We ran WC on rock-salt InN and found that its volume is 12.8 Å³ per atom. When InN (P63mc) is measured, the volume is 15.39 Å³/atom (diffraction). We ran SCAN on HfZrN2 [P-6m2] and found that its volume is 11.7 Å³ per atom. When NiSi2 [Fm-3m] (uniaxially strained by -1% along [111]) is calculated with DFT-PBEsol, the volume is 13.1 Å³ per atom. Experiment gives unstrained NiSi2 (Fm-3m) a volume of 13.17 Å³/atom (diffraction). We ran DFT-PBEsol on Pb2GeSiO8 [I-4] and found that its volume is 11.0 Å³ per atom. When LuMn6Sn4Ge2 [P6/mmm] is calculated with PET-OMat-S (machine-learned potential), the volume is 16.4 Å³ per atom. We ran DFT-PBE on WMoPt3Al7 [P312] and found that its volume is 15.3 Å³ per atom. When ordered Zn0.5Hg0.5Se0.5Te0.5 [P3m1] is calculated with DFT-PBEsol, the volume is 28.3 Å³ per atom. We ran DFT (r2SCAN) on Li3PS4 [I-42m] and found that its volume is 19.5 Å³ per atom. When ordered PbS0.25Se0.375Te0.375 [Pmm2] (uniaxially strained by +2% along [001]) is calculated with GFN1-xTB (tight binding), the volume is 28.3 Å³ per atom. We ran PET-OMat-S (machine-learned potential) on W3MoO12 [P4/mmm] (at 9 GPa) and found that its volume is 13.7 Å³ per atom. When CaSO4 [F-43m] (1 GPa) is calculated with DFT-PBEsol, the volume is 24.8 Å³ per atom. When CaSO4 (Cmcm) at ambient pressure is measured, the volume is 12.71 Å³/atom (diffraction). We ran DFT-PBE on NbWMoC3 [P3m1] and found that its volume is 10.8 Å³ per atom. When Cu2NF [P-4m2] is calculated with revPBE+D3, the volume is 11.7 Å³ per atom. We ran RPBE on Ta2O5 [Cmmm] (uniaxially strained by -1.5% along [001]) and found that its volume is 14.1 Å³ per atom. As measured, unstrained Ta2O5 (Pmmm) has a volume of 12.73 Å³/atom (diffraction). When NbN [I41md] is calculated with DFT-PBE, the volume is 10.9 Å³ per atom. In experiments on NbN (Fm-3m), the volume is 10.52 Å³/atom (diffraction). We ran WC on ordered MgSe0.5Te0.5 [R3m] and found that its volume is 30.3 Å³ per atom.